Computed values

With hybrid DFT (HSE06), we obtain for MnSiO3 (R-3) (+1.6% biaxial strain in the (0001) plane) a lattice strain Δd/d0 of the (0001) planes of -1.014 %.

With DFT-PBEsol, we obtain for SiSn (P-6m2, #187) (+1.6% (0001) biaxial strain) a V/N of 27.5 Å3/atom.

Calculations on Sn3Se2I2 (C2/m, #12) (cell parameters taken from Sn3S2I2) with r2SCAN+rVV10 yield a min. optical phonon freq. at Γ (imag. as negative) of 46.13 1/cm.

As measured, FeSn2 (I4/mcm) has an ordered moment of 1.7 μB (for Fe, at 5 K). Calculations on FeSn2 (P4/mmm) with LAK yield a D(E) averaged from about 0.4 eV below to about 0.4 eV above EF of 0.284 states/eV per atom, a spin polarisation in the vicinity of the Fermi level of 17.80 % and a largest local spin magnetic moment μ_spin of 2.445 μ_B.

With r2SCAN+D3(BJ)-ATM, we obtain for Bi2ScO4F (C2/m, #12) (remark: doubtful) an orientationally averaged effective hole mass (harmonic average) of 0.981 m_e.

With HSE06+BSE, we obtain for Rb2Li2ThO4 (C2/m, #12) (+0.75% (010) biaxial strain) a n at 589 nm including e–h interaction of 1.912.

With HISS, we obtain for Zn2SnSiAs4 (I-42m, #121) (+0.8% (001) biaxial strain) a calculated Eg (direct) of 1.096 eV, an energy relative to the unstrained structure of 1.112 meV per atom and a mean in-plane stress σ∥ (positive = tensile) of 0.958 GPa.

Calculations on V (Im-3m, #229) (initialized in the R-3m phase) with PBEsol+DMFT yield a largest long-lived d-shell local moment in the paramagnetic state of 0.340 μ_B, a max. d-shell μ_inst of 1.932 μ_B and a quasi-particle mass in units of the bare band mass of 1.356.

Calculations on KYSeTe (R3m, #160) with hybrid DFT (HSE06) yield a calculated Eg (direct) of 3.098 eV.

Calculations on 2H-CrS2 (applied [11-20]–[0001] shear of +5.4%) with rVV10 yield a calculated Eg (direct) of 0.866 eV.

With PET-OMAD-S (machine-learned potential), we obtain for W2NbAl (P42/mmc) a formation energy from the elements of -0.10 eV atom⁻¹.

With DFT (LDA), we obtain for Te4Sb3AsCl4 (Cm) (-3% biaxial strain in the (001) plane) a calculated energy band gap of 0.46 eV.